First-principles data

Compound; Space group; System; Theory; Remark; Result; observed
TiZrMn2O6; R3, No. 146; (0001) plane strained biaxially by -0.75%; LAK; -; largest local spin magnetic moment μ_spin 4.417 μ_B; -
SnTi2; P63/mmc, No. 194; under 7.5 GPa; PET-OMat-S (machine-learned potential); -; volume per atom 17.3 Å³ per atom; SnTi2 (P63/mmc) at ambient pressure: volume = 17.81 Å³/atom (diffraction)
PtTaSe4; P2/m, No. 10; under 1 GPa; PBE+D3(BJ); -; "distance from Ta to its farthest first-shell neighbor 2.602 Å; ΔV/V -2.379 %"; -
Zn4CdSe5; R3m, No. 160; -; WC; -; hole eff. mass (directional harmonic avg.) 0.308 m_e; -
Ga2PAs; P3m1, No. 156; cell parameters taken from In2PAs; DFT (LDA); -; B_0 22 GPa; -
Ca2Si3C; R32, No. 155; +2.4% uniaxial deformation along [1-100]; DFT-r2SCAN; -; density of states within about 0.4 eV of the Fermi energy 0.253 states/eV per atom; -
In4GaAsSb4; R-3m; -; DFT-r2SCAN; -; volume per atom 26.2 Å³ per atom; -
Au4LaRbO8; I-4, No. 82; (001) plane strained biaxially by -3.6%; DFT-PBEsol; doubtful; hole eff. mass (directional harmonic avg.) 2.348 m_e; -
Ni5PtFe2Mn2; P4mm, No. 99; -; r²SCAN+rVV10; -; "density of states within about 0.2 eV of the Fermi energy 0.736 states/eV per atom; spin polarisation in the vicinity of the Fermi level -60.91 %; largest local spin magnetic moment μ_spin 3.658 μ_B"; -
Ge2In2O5; P-3m1, No. 164; -; PBE0; -; theoretical E_g 1.75 eV; -
In4SbP3; P-43m; -; DFT-PBEsol; -; volume per atom 27.5 Å³ per atom; -
BaSrNbTiO6; Pmmm; -; DFT-r2SCAN; -; volume per atom 13.0 Å³ per atom; -